Task: estimate the r²SCAN result for Fe2AlB2 [Cmmm].
Answer: mean atomic volume 9 A^3/atom
In the lab, it shows a volume of 9.28 Å³/atom (diffraction).

Task: estimate the VASP (PBE) with frozen cores result for strained W (glide −0.6%, normal +1%) (remark: counted from the easy core).
Answer: hard-core energy 145 meV per b